Task: estimate the r2SCAN result for the (110) surface of GdZn (Pm-3m).
Answer: surface formation energy 1.1 J/m²

Task: estimate the r2SCAN+rVV10 result for spinel CdAl2O4 (Fd-3m).
Answer: ΔEf -2.7 eV/atom
As measured, CdAl2O4 (Fd-3m) has a formation enthalpy of -1917 kJ/mol (298 K, Kubaschewski's thermochemical tables).

Q: What does r2SCAN give for a (201)-oriented Fe7 Ni5 surface (Cmmm, orthorhombic)?
A: The r²SCAN adsorption energy of F is -1.278 eV.

Q: What does r2SCAN give for La1 Mg1 Ru1 (C2/m, monoclinic)?
A: The shear elastic modulus is 21 GPa and the Young's modulus is 56 GPa.

Task: estimate the HSEsol result for Al8 In3 Sb12 Y1 (P1, triclinic).
Answer: volume per atom 31 Å³ per atom

Task: estimate the r2SCAN+rVV10 result for AuCu3-type ThSn3 (Pm-3m).
Answer: net magnetization 0.0 μ_B/atom

Task: estimate the vdW-DF-cx result for cubic perovskite PbTiO3.
Answer: net magnetization 0.0 μ_B/atom

Task: estimate the r2SCAN result for the (11-21) surface of Zr6ZnTe2 (P-62m).
Answer: surface formation energy 1.5 J/m²

Q: What does the RPA on formation and cohesion (on r2SCAN's orbitals) give for N4 Sc3 Ti1 (Cmmm, orthorhombic)?
A: The RPA atomization energy per atom is 6.43 eV/atom.

Q: What does r2SCAN give for Pr2Ni2In (P4/mbm)?
A: The shear elastic modulus is 31 GPa and the Young's modulus is 82 GPa.

Task: estimate the DD-RSH-CAM with spin-orbit coupling result for CdSnO3 (Pnma).
Answer: theoretical bandgap 3.5 eV
Measurements on it find a band gap of 3.0 eV (powder).

Q: What does r2SCAN give for Co2 Fe2 Ge1 (R-3m, rhombohedral)?
A: The shear elastic modulus is 89 GPa and the Young's modulus is 230 GPa.